Computed values

WC gives BaLaNaS₃ (Cmcm) a volume of 26.5 Å³/atom. PBEsol gives CoPd5 (P-6m2) a volume of 14.0 Å³/atom. r²SCAN+D3(BJ) gives SeTe₂ (R3m) (-2.4% biaxial strain parallel to (0001)) a volume of 29.9 Å³/atom. SOGGA gives As₆Ga₆InSb (R3m) a volume of 24.0 Å³/atom. Stillinger-Weber (force field) predicts that Cd2Zn2Se3Te (C2) has a volume of 26.6 Å³/atom. MACE-MPA-0 (machine-learned potential) predicts that Ni₃Sn (P6₃/mmc) (uniaxial strain ε = +1% along [0001]) has a volume of 13.0 Å³/atom. In the lab, unstrained Ni3Sn (P63/mmc) shows a volume of 12.89 Å³/atom (diffraction). HSE06+D3 gives Hf3ZrS8 (P2/m) a volume of 23.3 Å³/atom. HSE06 predicts that In₄LuNi₂Y (Amm2) has a volume of 20.3 Å³/atom. SCAN+rVV10 gives NaSbSr (P6₃/mmc) (uniaxial strain ε = -0.5% along [11̄00]) a volume of 31.3 Å³/atom. Stillinger-Weber (force field) predicts that CdHgTe₄Zn₂ (Cm) (-0.5% biaxial strain parallel to (001)) has a volume of 30.8 Å³/atom. SCAN predicts that AlFe₇N₂ (P4/mmm) (remark: doubtful) has a volume of 10.8 Å³/atom. MACE-MPA-0+D3(BJ) (machine-learned potential) predicts that C4H7I2NS2 (Cc) (at 10 GPa) has a volume of 11.1 Å³/atom. As measured, C4H7I2NS2 (Cc) at ambient pressure has a volume of 15.58 Å³/atom (293 K, diffraction).